Simulation summary

Q: What does DFT-PBE give for Tb4Ni3Bi8 in P-4m2?
A: The cell length a is 4.532 Å and the cell length c is 18.88 Å.

Task: estimate the DFT-PBEsol result for copper(I) gallium oxide (CuGaO2) in R3m (+0.75% [11-20] uniaxial strain).
Answer: cell length a 3.239 Å, cell length c 15.56 Å, ρ 5.787 g/cm^3, ⟨d_NN⟩ 1.897 Å, shortest bond length from Ga to its first coordination sphere 1.845 Å and longest Ga–neighbour distance in the first coordination sphere 1.961 Å
Measurements on unstrained CuGaO2 (R-3m) find a density of 6.034 g/cm³ (X-ray).

Q: What does DFT (r2SCAN) give for magnesium titanium trioxide (MgTiO3) in P4mm (under 5 GPa pressure)?
A: The cell length a is 3.669 Å, the cell length c is 4.327 Å, the ρ is 3.426 g/cm^3, the ⟨d_NN⟩ is 1.871 Å, the shortest bond length from Mg to its first coordination sphere is 2.047 Å and the longest Mg–neighbour distance in the first coordination sphere is 2.047 Å.
In experiments on MgTiO3 (rhombohedral, R-3) at ambient pressure, the density is 3.84 g/cm³.

Task: estimate the DFT-PBE result for HfZrSi2O8 in I-4m2 (under biaxial strain of +1% in the (110) plane).
Answer: cell length a 6.644 Å, cell length c 6.078 Å, ρ 5.620 g/cm^3, ⟨d_NN⟩ 1.727 Å, shortest bond length from Hf to its first coordination sphere 2.134 Å and longest Hf–neighbour distance in the first coordination sphere 2.287 Å

Q: What does DFT-PBE give for LaFe8Si5 (lanthanum iron silicide) in I4/mcm?
A: The cell length a is 7.910 Å and the cell length c is 11.49 Å.

Q: What does DFT-PBEsol give for the Hf-Au compound Hf2Au in I4/mmm (under biaxial strain of -1.5% in the (001) plane)?
A: The cell length a is 3.161 Å, the cell length c is 11.78 Å, the ρ is 15.63 g/cm^3, the ⟨d_NN⟩ is 2.941 Å, the shortest bond length from Au to its first coordination sphere is 2.941 Å and the longest Au–neighbour distance in the first coordination sphere is 3.161 Å.
When unstrained Hf2Au (I4/mmm) is measured, a = 3.231, c = 11.606 Å (X-ray powder diffraction).

Task: estimate the DFT-PBE result for SnSi2Ge3 in P3m1 (under biaxial strain of -1.6% in the (11-20) plane).
Answer: cell length a 4.049 Å, cell length c 19.99 Å, ρ 4.536 g/cm^3, ⟨d_NN⟩ 2.448 Å, shortest bond length from Sn to its first coordination sphere 2.575 Å and longest Sn–neighbour distance in the first coordination sphere 2.648 Å

Q: What does DFT-PBE give for Y2GeSnO7 in Cm (under biaxial strain of -2.25% in the (010) plane)?
A: The cell length a is 6.760 Å, the b is 9.683 Å, the cell length c is 5.159 Å, the ρ is 4.828 g/cm^3, the ⟨d_NN⟩ is 1.919 Å and the shortest bond length from Ge to its first coordination sphere is 1.741 Å.